Computed values

Calculations on Sc2CdGa (space group Fm-3m) with r2SCAN meta-GGA (remark: without LO-TO splitting) yield a highest optical phonon frequency at Γ of 216 cm⁻¹. Measurements on unstrained CaO (Fm-3m) find a highest zone-centre phonon of 295 cm⁻¹ (infrared dielectric response). With DFT (PBEsol), we obtain for B1 quicklime (-1% equibiaxial strain in (110)) (remark: without LO-TO splitting) a highest optical phonon frequency at Γ of 301 cm⁻¹.